{"compound": "gadolinium manganese aluminum sulfide (Gd3MnAlS7)", "space_group": "P63", "method": "PBE+U", "formation energy [eV atom⁻¹]": -1.9}
{"compound": "tin silicide (Sn3Si5)", "space_group": "R3m", "method": "MACE-MPA-0 (machine-learned potential)", "formation energy [eV atom⁻¹]": 0.1}
{"compound": "Sn3Ge4Si3", "space_group": "Cm", "method": "GGA-PBEsol", "remark": "doubtful: it relaxed to a cell whose proportions differ from the given one's by over 8%", "formation energy [eV atom⁻¹]": 0.1}
{"compound": "hafnium niobium selenide (HfNb3Se8)", "space_group": "Cmmm", "method": "MACE-MPA-0 (machine-learned potential)", "formation energy [eV atom⁻¹]": -0.8}
{"compound": "hafnium tin sulfide (HfSnS4)", "space_group": "I212121", "method": "SCAN", "remark": "doubtful: it includes the strain energy of another functional's geometry", "formation energy [eV atom⁻¹]": -1.0}
{"compound": "Sn4Ge2Se3Te3", "space_group": "P2/m", "method": "r²SCAN", "formation energy [eV atom⁻¹]": -0.2}
{"compound": "RhPtAl2", "space_group": "P4/mmm", "method": "LDA", "remark": "doubtful: it includes the strain energy of another functional's geometry", "formation energy [eV atom⁻¹]": -1.0}
{"compound": "Ba2AlTaO6 (barium aluminum tantalate)", "space_group": "P4/mmm", "method": "SevenNet-l3i5+D3(BJ) (machine-learned potential)", "formation energy [eV atom⁻¹]": -3.0}
{"compound": "indium gallium aluminum nitride (In2GaAlN4)", "space_group": "Cm", "method": "PET-OMat-S (machine-learned potential)", "formation energy [eV atom⁻¹]": -0.4}
{"compound": "sodium lithium oxide (Na3LiO2)", "space_group": "Pn-3m", "method": "LDA", "remark": "doubtful: it includes the strain energy of another functional's geometry", "formation energy [eV atom⁻¹]": -1.6}
{"compound": "WPtGe", "space_group": "P-62m", "method": "BLYP", "remark": "doubtful: it includes the strain energy of another functional's geometry", "formation energy [eV atom⁻¹]": 0.3}
{"compound": "W4S5Se3", "space_group": "Cm", "system": "Cm chemical order, 45% hetero-pairs", "method": "PBE+D3(BJ)", "formation energy [eV atom⁻¹]": -0.8}
{"compound": "V2SnSiH2", "space_group": "Pmm2", "method": "GGA-PBEsol", "formation energy [eV atom⁻¹]": -0.1}
{"compound": "wurtzite magnesium monosulfide", "method": "PET-OMat-S (machine-learned potential)", "formation energy [eV atom⁻¹]": -1.4, "measured": "MgS (Fm-3m): formation enthalpy -346 kJ/mol (298.15 K)"}
{"compound": "MnFe4Co5 intermetallic", "space_group": "P2/m", "method": "r2SCAN+rVV10", "remark": "doubtful: it includes the strain energy of another functional's geometry", "formation energy [eV atom⁻¹]": 0.1}
{"compound": "lutetium aluminum tantalum oxide (LuAlTa2O8)", "space_group": "P2", "method": "revPBE", "formation energy [eV atom⁻¹]": -2.9}
{"compound": "niobium tin carbide (NbSnC2)", "space_group": "P-3m1", "method": "rev-vdW-DF2", "remark": "doubtful: it includes the strain energy of another functional's geometry", "formation energy [eV atom⁻¹]": 0.6}
{"compound": "CuSbTe2", "space_group": "R3m", "method": "PET-OMat-S (machine-learned potential)", "formation energy [eV atom⁻¹]": 0.1}
{"compound": "Ge3SnS2Te2", "space_group": "P4/mmm", "method": "PET-OMAD-S (machine-learned potential)", "formation energy [eV atom⁻¹]": -0.1}
{"compound": "tantalum niobium carbide (Ta5Nb3C8)", "space_group": "R3m", "method": "PET-OMAD-S (machine-learned potential)", "formation energy [eV atom⁻¹]": -0.7}
{"compound": "K8SeS3", "space_group": "Pm-3m", "method": "AM05", "formation energy [eV atom⁻¹]": -1.2}
{"compound": "Ga4AsSb3", "space_group": "Amm2", "method": "SevenNet-l3i5 (machine-learned potential)", "formation energy [eV atom⁻¹]": -0.2}
{"compound": "cobalt gold telluride (CoAuTe4)", "space_group": "P21/c", "method": "r²SCAN", "remark": "doubtful: it includes the strain energy of another functional's geometry", "formation energy [eV atom⁻¹]": -0.1}
{"compound": "zirconium titanium platinum silicide (ZrTi6PtSi8)", "space_group": "Pm", "method": "optB88-vdW", "remark": "doubtful: it includes the strain energy of another functional's geometry", "formation energy [eV atom⁻¹]": -0.6}
{"compound": "tungsten hafnium oxide (WHfO4)", "space_group": "Cmmm", "method": "RPBE", "remark": "doubtful: it includes the strain energy of another functional's geometry", "formation energy [eV atom⁻¹]": -2.3}
{"compound": "cadmium tin copper oxide (CdSn3Cu2O6)", "space_group": "P4mm", "method": "r²SCAN", "remark": "doubtful: it includes the strain energy of another functional's geometry", "formation energy [eV atom⁻¹]": -1.0}
{"compound": "Ho3Ni2Al9 intermetallic", "space_group": "Immm", "method": "GGA-PBE", "formation energy [eV atom⁻¹]": -0.5}
{"compound": "platinum iridium silicide (PtIrSi)", "space_group": "F-43m", "method": "GGA-PBE", "formation energy [eV atom⁻¹]": -0.6}
{"compound": "cadmium indium tin oxide (Cd3In2SnO8)", "space_group": "Cm", "method": "WC", "remark": "doubtful: it includes the strain energy of another functional's geometry", "formation energy [eV atom⁻¹]": -1.3}
{"compound": "vanadium aluminum telluride (V4AlTe8)", "space_group": "F-43m", "method": "optB88-vdW", "remark": "doubtful: it includes the strain energy of another functional's geometry", "formation energy [eV atom⁻¹]": -0.4}
{"compound": "TiCo2Al", "space_group": "P4/mmm", "method": "GGA-PBE", "formation energy [eV atom⁻¹]": -0.5, "measured": "TiCo2Al (Fm-3m): formation enthalpy -220 kJ/mol (powder, 298 K, high-temperature direct synthesis calorimetry)"}
{"compound": "Al3NAs2", "space_group": "I-4m2", "method": "PW91", "formation energy [eV atom⁻¹]": -0.6}